## orthorhombic TaWCN (Pmm2, no. 25), +1% biaxial strain in the (001) plane
optB88-vdW results
electronic density of states near the Fermi level (within about 0.2 eV): 0.071 states/eV per atom

## SnGe6Si (R3m), +2% biaxial strain in the (11-20) plane
PBEsol results
electronic density of states near the Fermi level (within about 0.2 eV): 0.045 states/eV per atom
strain energy: 7.885 meV/atom
average in-plane stress (tensile positive): 2.662 GPa

## rhombohedral NiPt (R$\bar{3}$m, no. 166), +1.2% uniaxial strain along [0001]
PBEsol results
electronic density of states near the Fermi level (within about 0.2 eV): 1.483 states/eV per atom
Fermi-surface average of v$_{F}$: 3.350 10⁵ m/s
spin polarization ratio near the Fermi energy: -66.12 %
largest atomic spin magnetic moment: 0.783 Bohr magnetons
strain energy: 1.991 meV/atom
σ$_{uniaxial}$ (tensile > 0): 3.988 GPa
lab value: unstrained Ni0.5Pt0.5 (alloy, Fm-3m): ordered moment 0.28 μB (for Ni, magnetic diffuse neutron scattering)

## monoclinic LaYRu$_{4}$Sb$_{4}$ (C2/m, no. 12), +1.5% uniaxial strain along [001], other dimensions held
RPBE results
electronic density of states near the Fermi level (within about 0.2 eV): 0.477 states/eV per atom

## Zr2In3Al3 (P-4m2), +3% uniaxial strain along [001]
PBEsol results
electronic density of states near the Fermi level (within about 0.2 eV): 0.528 states/eV per atom

## cubic ZrN (zirconium mononitride) (Fm$\bar{3}$m, no. 225), on the lattice of InN
r2SCAN results
electronic density of states near the Fermi level (within about 0.2 eV): 0.342 states/eV per atom
Fermi-surface average of v$_{F}$: 10.05 10⁵ m/s
G$_{Hill}$: 141.9 GPa
E$_{Hill}$: 349.6 GPa
stiffness matrix element C11: 451.6 GPa
stiffness matrix element C12: 99.67 GPa
lab value: unstrained ZrN (Fm-3m): C11 471 GPa (295 K, neutron scattering); unstrained ZrN (fcc, Fm-3m): Young's modulus 510 GPa; unstrained ZrN (rock salt, Fm-3m): shear modulus 153 GPa (average shear modulus), C12 88 GPa

## tetragonal Mo$_{2}$RuCu (P4mm, no. 99), on the lattice of Ti2RuCu
PBEsol results
electronic density of states near the Fermi level (within about 0.2 eV): 1.048 states/eV per atom
Fermi-surface average of v$_{F}$: 2.504 10⁵ m/s
direction-averaged ω$_{p}$: 4.073 eV
Drude plasma frequency for light polarized in the basal plane: 4.027 eV
c-axis unscreened plasma energy: 4.165 eV
⟨ρλ⟩ (orientational average): 9.803 10⁻¹⁶ Ω m²

## monoclinic CoNiSi$_{2}$ (P2$_{1}$, no. 4)
revPBE results
electronic density of states near the Fermi level (within about 0.2 eV): 0.402 states/eV per atom

## rhombohedral NaAg$_{4}$Sb$_{2}$ (R$\bar{3}$m, no. 166)
r2SCAN results
electronic density of states near the Fermi level (within about 0.2 eV): 0.269 states/eV per atom

## L11 PtAg
optB88-vdW results
electronic density of states near the Fermi level (within about 0.2 eV): 0.413 states/eV per atom
Fermi-surface average of v$_{F}$: 8.312 10⁵ m/s

## orthorhombic Sc$_{2}$ZrAs$_{2}$Se$_{2}$ (Pmmm, no. 47), +4.5% biaxial strain in the (010) plane, other dimensions held
LDA results
electronic density of states near the Fermi level (within about 0.2 eV): 0.472 states/eV per atom

## hexagonal Ti$_{3}$P$_{2}$S$_{3}$ (P$\bar{6}$2m, no. 189), -0.5% biaxial strain in the (0001) plane
PBE results
electronic density of states near the Fermi level (within about 0.2 eV): 0.294 states/eV per atom
strain energy: 0.858 meV/atom
average in-plane stress (tensile positive): -1.479 GPa

## InPN2 (P3m1)
rSCAN results
electronic density of states near the Fermi level (within about 0.2 eV): 0.208 states/eV per atom
Fermi-surface average of v$_{F}$: 4.971 10⁵ m/s

## hexagonal TiN (titanium mononitride) (P6$_{3}$/mmc, no. 194), on the lattice of HfN
PBEsol results
electronic density of states near the Fermi level (within about 0.2 eV): 0.486 states/eV per atom

## trigonal Sn$_{2}$Si$_{3}$C$_{4}$Ge (P3m1, no. 156)
LDA results
electronic density of states near the Fermi level (within about 0.2 eV): 0.157 states/eV per atom

## GeZrBi2Br2, sheet
PBEsol results
remark: doubtful
electronic density of states near the Fermi level (within about 0.2 eV): 0.517 states/eV per atom